Calculated properties

Compound	Symmetry	System	Functional	Remark	Result	experimental value
B7As3Sb4	R3	-	DFT-PBEsol	-	hole mass (harmonic mean over directions) 0.226 m_e	-
AlAsO4	C2221	-3% biaxial strain in the (001) plane, other dimensions held	DFT (LDA)	-	hole mass (harmonic mean over directions) 2.574 m_e	-
CaSn4Se5	R-3m	+2.4% shear strain between [0001] and [11-20]	DFT-PBEsol	-	calculated band gap 0.0 eV	-
NaInO2	R-3m	uniaxially strained by -2.4% along [1-100]	SevenNet-l3i5 (machine-learned potential)	-	volume 13 Å³ per atom	-
Li7TaO6	R3	+0.5% biaxial strain in the (10-10) plane	G0W0+BSE	-	binding energy of the lowest direct exciton 1.913 eV; energy of the lowest bright exciton 5.610 eV; refractive index at 589 nm with excitons 1.876	-
Na2ScH5	P4/mmm	-	N12	-	formation energy 0.0 eV per atom	-
BaBe2ZnB2O6F2	P-3	-	hybrid DFT (HSE06)	-	formation energy -2.9 eV per atom	-
Ba2Cd2Sb2O	I4/mmm	-	revTPSS	doubtful: it includes the strain energy of another functional's geometry	formation energy -1.0 eV per atom	-
Ag12CuAu	Cmmm	uniaxially strained by +0.5% along [100]	DFT-PBEsol	-	volume 16 Å³ per atom	-
PbAl2S4	I422	-	DFT (r2SCAN)	-	electron effective mass 0.31 electron masses	-
CoZn6Pd	P4/mmm	under an applied pressure of 20 GPa	WC	-	density of states within about 0.2 eV of the Fermi level 0.456 states/eV per atom	-
Bi2OS2	P4/nmm	under an applied pressure of 2 GPa	HSE06+D3	-	calculated band gap 1.2 eV	Bi2OS2 (P4/nmm): optical gap = 0.99 eV (from a Tauc plot that assumes a direct transition, at an unstated temperature, by diffuse reflectance, on a powder)
In5AlN4Sb2	Pmm2	-	DFT (r2SCAN)	-	formation energy 0.0 eV per atom	-
Ta3CrW2C3	P3m1	-	DFT (r2SCAN)	-	bulk modulus 286 GPa	-
MnFe3Pd3Ni	Pmm2	-	DFT (r2SCAN)	-	magnetic moment 1.9 μB per atom	-
AlCoNiCu	Pmmm	-	DFT (r2SCAN)	-	magnetic moment 0.3 μB per atom	-